{"compound": "SnGeO4(100) surface", "space_group": "Cmmm", "system": "13.1 Å thick", "method": "PBE0@PBE", "computed smallest direct gap [eV]": 2.849}
{"compound": "Sn2Ge2SSe3", "space_group": "Pm", "method": "PW91", "computed smallest direct gap [eV]": 1.008}
{"compound": "NaCl-type caesium fluoride(110) surface", "system": "8.5 Å thick", "method": "HSE06", "computed smallest direct gap [eV]": 5.714}
{"compound": "corundum-type diindium trioxide(10-11) surface", "space_group": "R-3c", "system": "6.9 Å thick", "method": "HSE06@PBE", "computed smallest direct gap [eV]": 2.852, "observed": "bulk In2O3 (bixbyite, Ia-3): band gap = 2.9 eV"}
{"compound": "GaAlPSb", "space_group": "R3m", "method": "PBEsol", "computed smallest direct gap [eV]": 0.390}
{"compound": "Si (elemental silicon)", "system": "(111)-oriented surface, slab thickness 18.9 Å, H-passivated", "method": "HSE06@PBE", "computed smallest direct gap [eV]": 2.246, "observed": "bulk Si (diamond, Fd-3m): smallest direct gap = 3.4 eV (approximate)"}
{"compound": "AlSb (aluminium antimonide)", "system": "(110)-oriented surface, 15.2 Å thick", "method": "PBE", "computed smallest direct gap [eV]": 1.250, "observed": "bulk AlSb (F-43m): smallest direct gap = 2.3 eV (300 K)"}
{"compound": "Ga5P4As(010) surface", "space_group": "Cm", "system": "7.9 Å thick", "method": "PBE0@PBE", "computed smallest direct gap [eV]": 2.838, "observed": "GaP0.8As0.2 (alloy, F-43m): smallest direct gap = 2.44 eV (polycrystal, 1e+17 carriers per cm³, 300 K, electroreflectance)"}
{"compound": "In3GaP2As2(010) surface", "space_group": "Cm", "system": "6.2 Å thick", "method": "HSE06@PBE", "computed smallest direct gap [eV]": 1.387}
{"compound": "MgH4ZnO4", "space_group": "P2/m", "method": "HSE06@PBE", "computed smallest direct gap [eV]": 5.195}
{"compound": "HfSn2S6", "space_group": "C2/m", "system": "2D form, 2-layer", "method": "PBE+D3(BJ)", "computed smallest direct gap [eV]": 1.420}
{"compound": "InN (indium mononitride)", "method": "HSEsol", "computed smallest direct gap [eV]": 0.631, "observed": "band gap = 0.69 eV (wurtzite, 0 K)"}
{"compound": "beta-dilithium sulfate", "space_group": "P21/c", "method": "r²SCAN", "computed smallest direct gap [eV]": 6.952}
{"compound": "double perovskite barium yttrium niobate(110) surface", "system": "8.9 Å thick", "method": "WC", "computed smallest direct gap [eV]": 2.359, "observed": "bulk Ba2YNbO6 (Fm-3m): band gap = 3.8 eV (powder, diffuse reflectance)"}
{"compound": "tetragonal barium tin tetrafluoride", "system": "2D form, layer number N = 1", "method": "PBEsol+D3", "computed smallest direct gap [eV]": 4.402}
{"compound": "Mg2CdZnO4", "space_group": "P3m1", "method": "PBEsol+D3", "computed smallest direct gap [eV]": 0.721}
{"compound": "MgCdZn2S4(010) surface", "space_group": "Cm", "system": "3.9 Å thick", "method": "PBEsol", "computed smallest direct gap [eV]": 2.977}
{"compound": "SnSi2Ge3", "space_group": "Pmn21", "method": "PBEsol", "remark": "doubtful: the gap is so narrow that the bands may be crossed or inverted", "computed smallest direct gap [eV]": 0.074}
{"compound": "anatase-type ZrO2", "space_group": "I41/amd", "system": "(100) surface, 6.0 Å film", "method": "HSE06@PBE", "computed smallest direct gap [eV]": 5.686, "observed": "bulk ZrO2 (monoclinic, P21/c): smallest direct gap = 5.3 eV (electron energy loss spectroscopy)"}
{"compound": "6H-zinc monosulfide(10-10) surface", "system": "4.3 Å thick", "method": "LDA", "computed smallest direct gap [eV]": 0.700, "observed": "bulk ZnS (6H, P63mc): band gap = 3.84 eV"}
{"compound": "InGaAl2N4(010) surface", "space_group": "Cm", "system": "4.9 Å thick", "method": "PBE0@PBE", "computed smallest direct gap [eV]": 2.827}
{"compound": "alpha-germanium(II) telluride(11-20) surface", "system": "12.5 Å thick", "method": "HSE06@PBE", "computed smallest direct gap [eV]": 1.049}
{"compound": "InTe", "space_group": "R3m", "system": "sheet, 3 layers", "method": "r²SCAN", "computed smallest direct gap [eV]": 1.115, "observed": "InTe (P63/mmc): band gap = 1.8 eV (film, 2 layers, scanning tunnelling spectroscopy)"}
{"compound": "In3Al2P3As2(11-20) surface", "space_group": "R3m", "system": "6.1 Å thick", "method": "PBEsol", "computed smallest direct gap [eV]": 0.567}
{"compound": "Bi2O2Se (bismuth oxyselenide)", "space_group": "I4/mmm", "system": "(100)-oriented surface, 7.7 Å thick", "method": "PBE0", "computed smallest direct gap [eV]": 2.967}
{"compound": "MgCdZnTe3(11-20) surface", "space_group": "P3m1", "system": "9.1 Å thick", "method": "PBE0@PBE", "computed smallest direct gap [eV]": 3.203}
{"compound": "ZrOSe", "space_group": "P4/nmm", "method": "GLLB-SC", "computed smallest direct gap [eV]": 1.440}
{"compound": "Ta2O5", "space_group": "Cmmm", "system": "(010) surface, 12.9 Å film", "method": "LDA", "computed smallest direct gap [eV]": 1.965, "observed": "bulk Ta2O5 (Amm2): band gap = 4.0 eV (powder, diffuse reflectance)"}
{"compound": "rhombohedral moly disulfide", "system": "2D form, 5-layer", "method": "PBE+D2", "computed smallest direct gap [eV]": 1.453}
{"compound": "Li4Cl3Br", "space_group": "R-3m", "system": "(11-20) surface, 3.7 Å film", "method": "PBE", "computed smallest direct gap [eV]": 4.937}
{"compound": "Sr2F3Cl", "space_group": "R3m", "method": "PBE0@PBE", "computed smallest direct gap [eV]": 7.975}
{"compound": "alpha-Ga2O3", "space_group": "R-3c", "system": "(0001) surface, 11.2 Å film", "method": "LDA", "computed smallest direct gap [eV]": 2.837, "observed": "bulk Ga2O3 (α (corundum), R-3c): smallest direct gap = 5.3 eV"}